First-principles data

We ran rev-vdW-DF2 on a neutral Nb antisite on the Ta site (Nb_Ta) in intermetallic TaNbMo6 in P4/mmm (vs. pure elements, 32 atoms/cell) (remark: doubtful: it includes the strain energy of another functional's geometry) and found that its formation energy is 0.14 eV.
We ran r²SCAN on a neutral O vacancy (V_O) (next to 2 Bi and 2 Sc) in lanthanum scandium bismuth oxide LaSc2BiO6 in Pmm2 (periodic cell with 30 atoms) and found that its theoretical largest E_g near the Fermi energy is 2.420 eV and its theoretical ε(lowest unoccupied) − ε(highest occupied) is 2.420 eV.
When the (010) surface of La2FeGe4 in Amm2 (8.7 Å film) is calculated with PBEsol, the DOS near E_F (about ±0.2 eV) is 0.667 states/eV per atom, the spin polarization around the Fermi energy is -9.64 % and the maximum local spin moment is 1.395 μ_B.
When Cu substituting for Mg in BaMgF4 in Cmc21 (1 in 4) is calculated with HSE06, the theoretical largest E_g near the Fermi energy is 4.887 eV, the theoretical ε(lowest unoccupied) − ε(highest occupied) is 4.887 eV, the net magnetic moment of the simulation cell (spin only) is 1 μ_B and the maximum local spin moment is 0.843 μ_B. When undoped BaMgF4 (Cmc21) is measured, the optical gap is 9.5 eV (absorption onset from transmission and excitation spectra).